DFT results

formula	symmetry	case	theory	remark	result	measured
rhombohedral Ba2OsBiO6	No. 148	at 6 GPa	GGA-PBEsol	not the ground state	maximum atom-resolved spin moment 1.477 μB	-
CuNiGe3O8	Cm	-2.25% biaxial strain in the (100) plane	r²SCAN	-	maximum atom-resolved spin moment 1.673 μB; mean in-plane stress (negative in compression) -10.57 GPa	-
cubic ordered Mo0.25W0.75O2	No. 221	-	LDA	doubtful: a missing or small moment may come from starting with too little spin, or none	maximum atom-resolved spin moment 1.253 μB	-
NiPtF6	R-3	-	PBEsol+SOC	-	maximum atom-resolved spin moment 1.619 μB; magnitude of the largest atomic orbital magnetic moment 0.124 μB	-
Ba2Er2O5	C2/m	-	r2SCAN+SOC	-	maximum atom-resolved spin moment 2.860 μB; magnitude of the largest atomic orbital magnetic moment 0.945 μB	-
MnZrF6	Fm-3m	on the lattice of MnTiF6	HSE	-	maximum atom-resolved spin moment 4.374 μB	-
tetragonal Cu2MnSiSe4	No. 121	+1.6% biaxial strain in the (001) plane, other dimensions held	r²SCAN	-	maximum atom-resolved spin moment 4.469 μB; total energy per atom referenced to zero strain 5.093 meV atom⁻¹; mean in-plane stress (negative in compression) 2.274 GPa	-
ScFeO3	Amm2	-	HSEsol	not the ground state	maximum atom-resolved spin moment 3.986 μB	ScFeO3 (R3c): ordered moment 3.71 μB (for Fe, 5 K, neutron powder diffraction)
cubic MnTe (manganese monotelluride)	No. 216	on the lattice of MgTe	r²SCAN	-	maximum atom-resolved spin moment 4.672 μB	unstrained MnTe (NiAs type, P63/mmc): ordered moment 5 μB (for Mn)
rhombohedral GdAlO3 (gadolinium orthoaluminate)	No. 167	-	TASK	-	maximum atom-resolved spin moment 6.756 μB	GdAlO3 (Pnma): ordered moment 6.1 μB (for Gd, below 0.83 of the Néel temperature, neutron diffraction)
monoclinic CoBa2I6	No. 12	-	LDA	-	maximum atom-resolved spin moment 2.251 μB	-
α-oxygen	No. 12	at 4.5 GPa	HSE06+D3	-	maximum atom-resolved spin moment 0.831 μB	-